Simulation summary

[GGA-PBEsol] orthorhombic MgO₄SiZn in Imma, neutral missing Zn atom, 28-site supercell: cell spin magnetic moment = 2 Bohr magnetons, largest local spin magnetic moment μ_spin = 0.190 Bohr magnetons
[LDA] monoclinic ordered BiSbS₁.₅Te₁.₅ in Cm, two-dimensional (2D) nanosheet, 1-layer slab: conduction band minimum below the vacuum level = 5.02 eV
[LDA] monoclinic O₄PbW in C2/c, neutral W-on-Pb antisite defect, supercell size: 24 atoms, reference: pure elements (remark: doubtful): formation energy E_f = 3.94 eV
[GGA-PBEsol] cubic CoSSb in P2₁3, substitutional N impurity at the S site, substituted fraction x = 1/8: substitution energy = 3.06 eV
[GGA-PBEsol] Pt4Bi5P3 in R3: average volume per atom = 21.3 Å³ per atom
[r²SCAN] tetragonal ordered CsBr₀.₅I₀.₅ in P4/mmm, (110) facet, 6.2 Å thick layer: calculated smallest direct gap = 4.411 eV
[GGA-PBE] monoclinic C₅NNb₂Ta₂V₂ in Pm (remark: doubtful: it includes the strain energy of another functional's geometry): formation energy per atom = -0.19 eV/atom
[LDA] C40 NbSi₂, (0001) facet, 8.8 Å thick layer: electron work function = 4.25 eV [experiment: NbSi2 (P6222): work function 4.18 eV (298 K)]
[GGA-PBE] hexagonal Cl₂FeN₂V in P6̄m2: density of states within about 0.4 eV of the Fermi energy = 0.369 states/eV per atom, spin polarization near the Fermi level = 7.54 %, largest local spin magnetic moment μ_spin = 3.408 Bohr magnetons
[PBE0@PBE] Fe2P-type BaCl₂, (101̄0) facet, 13.8 Å thick layer: calculated smallest direct gap = 6.849 eV
[GGA-PBE] cubic Cr₃Mo in Fm3̄m: B_0 = 255 GPa
[EAM (force field)] Fe2CoNi in Cmcm (remark: doubtful: it relaxed to a cell whose proportions differ from the given one's by over 8%): VRH shear modulus G = 54.55 GPa, Hill-averaged Young's modulus = 146.7 GPa, polycrystalline Poisson's ratio ν (Hill average) = 0.345, polycrystalline longitudinal sound velocity = 5.261 km/s, transverse elastic wave velocity in the polycrystal = 2.562 km/s, elastic Debye temperature θ_D = 380.1 K
[rev-vdW-DF2] Sb2Se2Te in R3m: average volume per atom = 28.8 Å³ per atom [experiment: volume 28.79 Å³/atom (diffraction)]
[r²SCAN] rhombohedral ordered Ga₁.₅Al₀.₅O₃ in R3, substitutional Hg impurity at the Ga site (site 1 of 3), substituted fraction x = 1/12: cell spin magnetic moment = 1 Bohr magnetons, largest local spin magnetic moment μ_spin = 0.180 Bohr magnetons
[HSE06@PBE] tetragonal NNbO in I4₁md, (110) facet, 5.6 Å thick layer: calculated smallest direct gap = 3.329 eV [experiment: NNbO (P21/c): band gap 2.1 eV (film)]
[GGA-PBEsol] cubic Fe₂Ta in Fd3̄m, neutral Fe-on-Ta antisite defect, supercell size: 24 atoms, chemical potential limit: Fe-rich: formation energy E_f = 0.20 eV
[HSE06@PBE] orthorhombic LiN₃Si₂ in Cmc2₁, substitutional Sb impurity at the Si site, substituted fraction x = 1/12: calculated largest energy gap near the Fermi level = 2.246 eV, calculated occupied-unoccupied gap = 1.345 eV, cell spin magnetic moment = 1 Bohr magnetons, largest local spin magnetic moment μ_spin = 0.151 Bohr magnetons [experiment: undoped LiN3Si2 (Cmc21): optical gap 6.4 eV (the energy of exciton creation, at an unstated temperature, by diffuse reflectance)]
[PBE+D3] monoclinic O₄PSb in P2₁/m, (010) facet, 14.6 Å thick layer: calculated electronic band gap = 3.63 eV
[GGA-PBEsol] BaNCSCl in P21/m: shortest interatomic distance = 1.188 angstrom
[BLYP] cubic AgNi₂Sn in Fm3̄m, (110) facet, 4.3 Å thick layer: electron work function = 3.99 eV
[LDA] hexagonal C₂NbSi in P6₃mc, neutral Si-on-Nb antisite defect, 32-site supercell: mean radial displacement of the defect's first coordination shell (positive outward) = -0.163 angstrom, max. displacement of host atoms = 0.192 angstrom
[GGA-PBE] ferroelectric LiTaO3 in R3c, (11-20) surface, 5.1 Å film: valence band maximum below the vacuum level = 6.23 eV
[HSE06@PBE] tetragonal PbSnTe₂ in P4/mmm, (110) facet, 16.2 Å thick layer: calculated electronic band gap = 0.69 eV
[GGA-PBEsol] cubic Cu₄MgSn in F4̄3m, substitutional Ga impurity at the Mg site, substituted fraction x = 1/4: substitution energy = 0.83 eV